crystal & symmetry & case & functional & remark & result & lab value \\
\hline
alpha-silicon nitride & - & - & GGA-PBE & - & calculated largest energy gap near the Fermi level 4.659 eV; calculated electronic gap between occupied and empty levels 4.659 eV & optical gap 5.6 eV (powder, diffuse reflectance edge) \\
MgTa2O6 & Pmn21 & N substituting for O (site 4 of 4), 1 in 24 & GGA-PBEsol & doubtful & maximum local spin moment 0.540 Bohr magnetons & - \\
(100) FeB-type hafnium monosilicide surface & - & 6.8 Å slab & LDA & doubtful: it includes the strain energy of another functional's geometry & surface energy 2.82 J m⁻² & - \\
Ba1 Ge1 Sc1 Si1 & - & film, in (010) orientation,, roughly 8 angstroms thick, using the ordered phase's crystallographic axes, outermost germanium atoms replaced by lead & GGA-PBE & - & work function φ 3.06 eV & - \\
TiW & Pm-3m & neutral Ti-on-W antisite, 32-atom cell & r²SCAN & - & average outward movement of the atoms coordinating the defect site 0.043 Å; maximum change in position of a host atom 0.043 Å & - \\
WMoN2 & P-3m1 & (10-10) surface, 7.3 Å film & GGA-PBE & - & work function φ 4.57 eV & - \\
SnSi5 & P3m1 & neutral Si vacancy (site 5 of 5), 24-atom cell & GGA-PBEsol & doubtful: the moment doesn't fit the electron count, so bands are partly filled on this k-mesh & net spin magnetisation per cell 0.661 Bohr magnetons; maximum local spin moment 0.086 Bohr magnetons & - \\
ordered inverse spinel zinc orthotitanate & - & substitutional Sb on the Ti site (Sb(Ti)), substituted fraction x = 1/4 & r²SCAN & doubtful: two programs disagree under PBEsol & energy of substitution 6.23 eV & - \\
Cd2 Hg1 S2 Se1 & P3m1, no. 156 & - & HSE06@PBE & - & calculated band gap 0.96 eV & - \\
α-tantalum metal & - & - & LDA & - & incompressibility 231 GPa & bulk modulus 200 GPa (300 K) \\
2H-SnS2 & P-3m1 & neutral S interstitial, under +1% of biaxial strain in the (0001) plane, 27-atom cell & PBE+D3(BJ) & - & calculated largest energy gap near the Fermi level 0.511 eV; calculated electronic gap between occupied and empty levels 0.511 eV & undoped SnS2 (hexagonal, P-3m1): band gap 2.22 eV (300 K) \\
rutile (titania) & - & (100) surface, 11.5 Å slab & HSEsol & - & electron affinity 5.14 eV & TiO2 (rutile, P42/mnm): electron affinity 4 eV \\
(010) tantala surface & Pmmn, no. 59 & 6.5 Å slab & GGA-PBEsol & - & ionization potential 5.65 eV & - \\
Ir1 S1 Sb1 & Pmn2_1, no. 31 & substitutional Cl on the S site (Cl(S)), substituted fraction x = 1/8 & optB88-vdW & doubtful: it includes the strain energy of another functional's geometry & energy of substitution 1.28 eV & - \\
Hg1 Mg1 Te3 Zn1 & Imm2, no. 44 & - & PET-OMAD-S (machine-learned potential) & - & volume 31.9 A^3/atom & - \\
CrB-type VB & Cmcm & - & GGA-PBEsol & doubtful: it includes the strain energy of another functional's geometry & formation energy from the elements -0.89 eV atom⁻¹ & formation enthalpy -138.49 kJ/mol (298 K) \\